DFT results

Q: What does r2SCAN give for MnAgAl2 in P4/mmm?
A: The a-axis lattice constant is 2.826 Å and the lattice parameter c is 7.490 Å.

Q: What does PBEsol give for the point defect H_{i}⁰ in trigonal Ba6RhSb2 in P31m (supercell size: 27 atoms)?
A: The mean density of states in a window of roughly ±0.4 eV centred on E_F is 0.805 states/eV per atom.

Task: estimate the PBEsol result for the point defect Al_{Zn} in triclinic Cs2ZnP2Se6 in P-1 (1-in-4 replacement).
Answer: total magnetic moment per cell 1 μ_B and largest local spin magnetic moment μ_spin 0.186 μ_B

Q: What does HSE06 give for orthorhombic Co4PdNi(010) in Amm2 (slab thickness = 3.8 Å)?
A: The vacuum work function is 4.45 eV.

Task: estimate the HISS result for monoclinic Nb4W3Mo4 in C2/m.
Answer: mean density of states in a window of roughly ±0.4 eV centred on E_F 0.441 states/eV per atom

Task: estimate the r2SCAN result for a neutral Ti vacancy (site 1 of 2) in Ti3WSi8 in C222 (24-atom cell).
Answer: avg. 1NN radial relaxation around the defect (+ outward, − inward) -0.051 Å and maximum displacement of a host atom from its unrelaxed position 0.156 Å

Q: What does PBEsol+D3(BJ) give for the (010) surface of Cs2PbZn2S4 in C2/m (4.0 Å film)?
A: The theoretical E_gap is 2.05 eV.

Q: What does PBEsol give for tetragonal RuRh2(001) in I4/mmm (slab thickness = 11.3 Å)?
A: The mean density of states in a window of roughly ±0.2 eV centred on E_F is 1.130 states/eV per atom.

Q: What does HSE12s give for O substituting for F (next to 1 Au) in CuAuF5 in C2/c (1 in 20)?
A: The theoretical largest energy gap near the Fermi level is 3.471 eV, the theoretical energy gap between occupied and unoccupied states is 3.471 eV, the total magnetic moment per cell is 5 μ_B and the largest local spin magnetic moment μ_spin is 0.892 μ_B.

Task: estimate the HSE06 result for BaTiS4 in C2/c.
Answer: theoretical E_gap 2.31 eV

Task: estimate the r2SCAN result for the point defect Zr_{In}⁰ in tetragonal ZrIn2Ga in I4/mmm (supercell size: 36 atoms).
Answer: avg. 1NN radial relaxation around the defect (+ outward, − inward) -0.015 Å and maximum displacement of a host atom from its unrelaxed position 0.087 Å

Task: estimate the PBEsol+SOC result for B1 InSe.
Answer: mean density of states in a window of roughly ±0.4 eV centred on E_F 0.461 states/eV per atom

Q: What does r2SCAN give for orthorhombic Hf6VZn5(010) in Cmmm (slab thickness = 6.9 Å)?
A: The magnetic moment per atom is 0.20 μB/atom.

Task: estimate the optPBE-vdW result for the point defect F_{O} (site 1 of 2) in cubic Ba2Ir3O9 in I23 (1-in-18 replacement) (remark: doubtful: it includes the strain energy of another functional's geometry).
Answer: substitution energy -1.13 eV

Task: estimate the SOGGA result for B20 RuGe in P213.
Answer: theoretical energy gap between occupied and unoccupied states 0.131 eV

Task: estimate the r2SCAN result for the point defect V_{Ag}⁰ in hexagonal Ca2AgZn2P3 in P63/mmc (48-atom cell, chemical potentials of the pure elements).
Answer: ΔE_f 0.01 eV

Q: What does HISS+SOC give for the (101) surface of YGeS in P4/nmm (10.3 Å film) (remark: doubtful)?
A: The mean density of states in a window of roughly ±0.2 eV centred on E_F is 0.145 states/eV per atom.

Q: What does WC give for tetragonal GeSi2(110) in I41/amd (H-terminated 9.6 Å slab)?
A: The ionization energy is 4.93 eV.

As measured, Co2P (P-62m) has a = 5.742, c = 3.457 Å.
Q: What does PBEsol give for Fe2P-type Co2P?
A: The a-axis lattice constant is 5.656 Å and the lattice parameter c is 3.359 Å.

Task: estimate the r2SCAN result for the point defect Pd_{Zr}⁰ in cubic ZrPd3 in Pm-3m (32-atom host supercell, Pd-rich regime).
Answer: ΔE_f -1.30 eV

Task: estimate the r2SCAN+SOC result for orthorhombic Ge5SiC in Imm2.
Answer: ΔH_f 0.32 eV atom⁻¹

Task: estimate the PBEsol result for tetragonal CsAuBr3 perovskite(100) in I4/mmm (slab thickness = 3.8 Å).
Answer: ionization energy 5.71 eV

Task: estimate the PBEsol result for orthorhombic Hf2Nb2CN2 in Imm2.
Answer: mean density of states in a window of roughly ±0.4 eV centred on E_F 0.414 states/eV per atom

Q: What does HSE06 give for a neutral Sc vacancy in ScInSe2 in R-3m (28-atom cell)?
A: The theoretical largest energy gap near the Fermi level is 0.608 eV and the theoretical energy gap between occupied and unoccupied states is 0.000 eV.

Task: estimate the r2SCAN+rVV10 result for tetragonal FeCo4Ni4 in I4/mmm (remark: doubtful: it includes the strain energy of another functional's geometry).
Answer: ΔH_f -0.03 eV atom⁻¹

Task: estimate the PBEsol result for the point defect W_{Nb} in orthorhombic NbPd2 in Immm (doped with 20% tungsten).
Answer: mean density of states in a window of roughly ±0.4 eV centred on E_F 0.608 states/eV per atom

Task: estimate the HSE06 result for the (110) surface of Zr4NiZn3 in P4/mmm (11.5 Å film) (remark: doubtful: it includes the strain energy of another functional's geometry).
Answer: surface formation energy 1.74 J/m²

Task: estimate the HSE06 result for orthorhombic Co3Cu2Al8 in Cmmm (remark: doubtful: it includes the strain energy of another functional's geometry).
Answer: ΔH_f -0.25 eV atom⁻¹

Task: estimate the vdW-DF2 result for the (110) surface of YSc2Cu in Cmcm (12.7 Å film).
Answer: mean density of states in a window of roughly ±0.2 eV centred on E_F 1.338 states/eV per atom

Task: estimate the PBEsol result for monoclinic Sn3Ge2Si(010) in Cm (H-terminated 4.3 Å slab).
Answer: E_vac − E_CBM 3.25 eV

Task: estimate the HISS result for tetragonal ordered InP0.25As0.5Sb0.25 in I-4.
Answer: theoretical largest energy gap near the Fermi level 0.753 eV and theoretical energy gap between occupied and unoccupied states 0.753 eV

Q: What does DD-r2SCANH give for the point defect Zn_{Cu} in tetragonal CuAlCl4 in I-4 (doped with 12.5% zinc)?
A: The theoretical energy gap between occupied and unoccupied states is 3.430 eV, the total magnetic moment per cell is 1 μ_B and the largest local spin magnetic moment μ_spin is 0.487 μ_B.